Simulation summary

## As6 Co1 Te2 (P6̄2m)
r²SCAN results
average volume per atom: 21.5 Å3/atom

## rutile VO₂ (P4₂/mnm), +2.4% biaxial strain in the (001) plane, other dimensions held
rev-vdW-DF2 results
electronic DOS in a window of about ±0.2 eV centered on the Fermi energy: 0.583 states/eV per atom
spin polarization P close to the Fermi level: 92.73 %
maximum atom-resolved spin moment: 1.039 Bohr magnetons

## Al2 As3 In5 P4 (R3m)
AM05 results
remark: doubtful: the gap is so narrow that the bands may be inverted
electron effective mass m*: 0.04 m₀

## Al3 Ga2 N8 Y3 (Pm)
AM05 results
remark: doubtful: it includes the strain energy of another functional's geometry
ΔE_f: -1.05 eV atom⁻¹

## TaMo3S6Se2 (Imm2)
PBE+D3(BJ) results
distance from S to its farthest first-shell neighbor: 2.445 angstrom

## C2 Ge1 Si1 (P6̄m2)
MACE-MPA-0+D3(BJ) (machine-learned potential) results
average volume per atom: 13.7 Å3/atom

## MnFe2Pt (Pmm2), +1.5% uniaxial strain along [010]
DFT-LDA results
net magnetic moment μ: 2.26 μB per atom

## Mo3 S7 Te1 W1 (P3m1), -1% biaxial strain in the (0001) plane
HSE06@PBE results
calculated smallest direct gap: 1.618 eV

## InBe4Au3 (R3)
GGA-PBEsol results
electronic DOS in a window of about ±0.2 eV centered on the Fermi energy: 0.228 states/eV per atom

## C1 O2 (C2/c)
GGA-PBE results
ΔE_f: -0.77 eV atom⁻¹

## Sr2CaO3 (P-3m1)
GGA-PBE results
bulk modulus: 90 GPa

## B2 MnNi, +2.4% biaxial strain in the (110) plane
r²SCAN results
remark: not the ground state
average volume per atom: 12.6 Å3/atom
experimental value: unstrained MnNi (Pm-3m): volume = 13.23 Å³/atom (diffraction)

## Ag3 Au7 Bi3 Sn2 (P3m1), at 1.5 GPa
GGA-PBE results
lattice parameter a: 4.617 angstrom
cell parameter along the c axis: 18.96 angstrom
calculated density: 12.18 g cm⁻³
⟨d_NN⟩: 2.852 angstrom
shortest Sn nearest-neighbour distance: 2.823 angstrom
distance from Sn to its farthest first-shell neighbor: 3.304 angstrom

## Si3P4 (P31c)
HSEsol results
calculated smallest direct gap: 1.358 eV

## Hg2 Pb2 Se1 Te3 (Cm)
GGA-PBE results
electron effective mass m*: 0.10 m₀

## 1T-PtSe₂ (P3̄m1), -3% biaxial strain in the (0001) plane, other dimensions held
PBE+D3(BJ) results
remark: without LO-TO splitting
highest phonon wavenumber at q = 0 (without LO–TO splitting): 228 cm-1

## S3 Te1 V2 (P3m1)
optB88-vdW results
calculated bandgap: 0.00 eV

## Al5 Cu1 (P3̄m1), -4.5% uniaxial strain along [0001]
GGA-PBEsol results
remark: without LO-TO splitting
highest phonon wavenumber at q = 0 (without LO–TO splitting): 341 cm-1

## As1 P1 Sn1 Zn1 (I2₁2₁2₁), +1% biaxial strain in the (001) plane
GGA-PBE results
lattice parameter a: 5.858 angstrom
cell parameter along the b axis: 5.888 angstrom
cell parameter along the c axis: 11.59 angstrom
calculated density: 4.820 g cm⁻³
⟨d_NN⟩: 2.479 angstrom
shortest As nearest-neighbour distance: 2.503 angstrom

## Co1 Nb1 Pb1 (F4̄3m)
GW (G₀W₀@PBE) results
calculated smallest direct gap: 1.500 eV

## AuCu3-type YIn3 (Pm-3m)
PET-OMAD-S (machine-learned potential) results
bulk modulus: 60 GPa

## Mg4 Se3 Te1 (P3m1)
GGA-PBEsol results
electron effective mass m*: 0.19 m₀

## Ge1 S2 Se2 Si1 (C2)
HSE06@PBE results
calculated smallest direct gap: 2.645 eV

## Sc4AlGaN6 (P4/nmm), +1.5% biaxial strain in the (100) plane
GGA-PBEsol results
average volume per atom: 10.8 Å3/atom

## C8 Ta7 Ti1 (Pmmm), +0.8% biaxial strain in the (001) plane
GGA-PBE results
calculated bandgap: 0.00 eV

## Cd1 Hg1 Se1 Te1 (P3m1)
GGA-PBE results
calculated density: 6.490 g cm⁻³
⟨d_NN⟩: 2.742 angstrom
lattice parameter a: 4.544 angstrom
cell parameter along the c axis: 14.87 angstrom
mean distance between the mercury site and the 4 closest atoms: 2.794 angstrom

## As1 Nb1 Sb1 Ta1 (Imm2), at 7.5 GPa
GGA-PBE results
average volume per atom: 18.6 Å3/atom

## Al2NAs (P3m1)
GGA-PBE results
calculated density: 3.640 g cm⁻³
⟨d_NN⟩: 2.062 angstrom
lattice parameter a: 3.551 angstrom
cell parameter along the c axis: 5.969 angstrom
mean distance between the arsenic site and the 4 closest atoms: 2.378 angstrom

## Hf1 O4 Zr1 (I4̄m2), on the lattice of ZrTiO4
GGA-PBEsol results
remark: without LO-TO splitting
highest phonon wavenumber at q = 0 (without LO–TO splitting): 744 cm-1

## HfSiO4 (C2)
HSE03 results
calculated bandgap: 5.99 eV
experimental value: HfSiO4 (amorphous): band gap = 6.0 eV

## Al1 In2 N4 Sc1 (P2/m), +1% biaxial strain in the (001) plane
GGA-PBEsol results
strain energy: 2.844 meV/atom
mean in-plane stress (negative in compression): 4.232 GPa

## Ge1 Hf1 O8 Si2 (Cmm2)
GGA-PBEsol results
electron effective mass m*: 0.43 m₀